According to r2SCAN meta-GGA, the zinc tin selenide Zn2SnSe4 (I-4, No. 82) has a unit-cell parameter a of 5.626 Å and a c of 11.35 Å.

At the r2SCAN meta-GGA level, intermetallic La2Au4Ga3Al (C222, No. 21) shows a unit-cell parameter a of 6.290 Å, a b of 6.321 Å and a c of 10.47 Å.

At the HSE06 hybrid DFT level, calcium fluoride (CaF2) (Pnma, No. 62) shows a unit-cell parameter a of 5.960 Å, a b of 3.607 Å and a c of 7.016 Å. Measurements on it find a = 6.018, b = 3.614, c = 7.023 Å (single crystal, single-crystal X-ray diffraction, on the paper's own axes).

According to HSE06 hybrid DFT, P substituting for O (next to 1 Ga and 2 Sc) in ScGaO3 (C2/c) (1 in 24) has a unit-cell parameter a of 9.758 Å, a b of 9.219 Å, a c of 5.438 Å, an avg. dopant–NN distance (3 neighbors) of 2.409 Å and a per-atom volume change ΔV/V_0 of 2.572 %.